Within r2SCAN+U, uranyl bromide [#62] is found to have a volume of 24 Å³/atom.
NbRb2OBr5 [#107] was studied in r²SCAN, where its net moment equals 0.0 μB/atom.
Within r2SCAN+rVV10, Th2PtCl2 [#166] is found to have a net moment of 0.0 μB/atom.
Within r²SCAN, Cd3LaP3 [#194] is found to have a density of 5.53 g/cm³, an energy above competing phases of -49 meV/atom and a cohesive energy of 3.15 eV/atom.
Os4BaB4 [#86] was studied in r²SCAN, where its net moment equals 0.0 μB/atom.
Co3PtO6 [R3] was studied in r²SCAN, where its largest atomic moment equals 2.71 μB, its magnetisation equals 0.83 T and its lead of parallel spins over the best other order equals 57.5 meV per magnetic atom.
Within HSE, TlSbSe2 [P21/m] is found to have a computed least direct gap of 1.01 eV. Experimentally, TlSbSe2 (monoclinic, P21) has a band gap of 0.82 eV (single crystal).
Within HSE, Li5MgSnBi [Pmm2] is found to have a density of 4.21 g/cm³.
Within the RPA on formation and cohesion (on PBEsol's orbitals), MoTi4B2As [#140] is found to have a cohesive energy by the RPA of 5.52 eV per atom.
Within HSE, lithium hydrosulfide [#5] is found to have a computed band gap of 4.8 eV.
Within GGA-PBE, MgIn2S4 [Fd-3m] is found to have a net moment of 0.0 μB/atom.
Within r2SCAN+U fit to orders, mean field, vanadium dioxide [#29] is found to have a mean-field Curie temperature by the fit to orders of 323 K.
FeCrO5P [#15] (transition: Néel) was studied in r2SCAN+U fit to orders, Monte Carlo, where its Néel temperature by the fit to orders equals 87 K.
Ta3AsSe5 [#8] was studied in optB86b-vdW, where its volume equals 22 Å³/atom.
Within r²SCAN, ZrHgLa2O6 [#58] is found to have a density of 6.82 g/cm³, an energy above competing phases of 76 meV/atom and a cohesive energy of 6.15 eV/atom.
Within r²SCAN, Rh6ZrSi3P [#187] is found to have a volume of 14 Å³/atom.
KTaB2O6 [Pmn21] was studied in GGA-PBE, where its volume equals 14 Å³/atom.
AgRb2PS4 [#72] was studied in HSE, where its computed band gap equals 3.0 eV. In the lab, AgRb2PS4 (P-1) shows a band gap of 2.6 eV (298 K, diffuse reflectance).
Tb3O4I [#63] was studied in GGA-PBE, where its volume equals 18 Å³/atom.
MnZnCuO4 [#74] was studied in r2SCAN+U, where its volume equals 10 Å³/atom.
Within r²SCAN, FeGdB4 [#55] (remark: the magnetic order is undecided) is found to have a largest atomic moment of 6.96 μB, a magnetisation of 1.09 T, a size of the spin polarisation at Fermi level of 21 % and a lead of parallel spins over the best other order of -28 meV per magnetic atom.
Within HSE, Sr2BC3N3 [#8] is found to have a computed least direct gap of 2.25 eV and a density of 2.87 g/cm³.
Within HSE, chalcopyrite copper gallium diselenide is found to have a computed least direct gap of 1.41 eV. Experiment gives it a band gap of 1.68 eV (chalcopyrite, 300 K).
NaMgF3 [Cmcm] was studied in r²SCAN, where its net moment equals 0.0 μB/atom.
MgP2O4F4 [#15] was studied in r2SCAN+rVV10, where its net moment equals 0.0 μB/atom.
thallium tetrafluoroaluminate [#140] was studied in GGA-PBE, where its density equals 5.80 g/cm³, its energy above competing phases equals -9 meV/atom and its cohesive energy equals 4.65 eV/atom. In the lab, TlAlF4 (tetragonal, P4/mmm) shows a density of 6.09 g/cm³.
Within r²SCAN, ordered Rb0.5K1.5S [#99] is found to have a net moment of 0.0 μB/atom.
ZnMg2N2 [#12] was studied in HSE, where its net moment equals 0.0 μB/atom.
MnNaCl4 [#14] was studied in r2SCAN+U, where its density equals 2.55 g/cm³ and its energy above competing phases equals 17 meV/atom.
Within r2SCAN+rVV10, lanthanum oxycarbonate [#8] is found to have an energy of formation of -3.0 eV/atom.
Within r²SCAN, half-Heusler BiPtPr (remark: 4f levels left out) is found to have a computed band gap of 0.0 eV.
Within r²SCAN, TiZnB2O6 [#15] is found to have a mass that the first step takes up as Si of 6.1 %.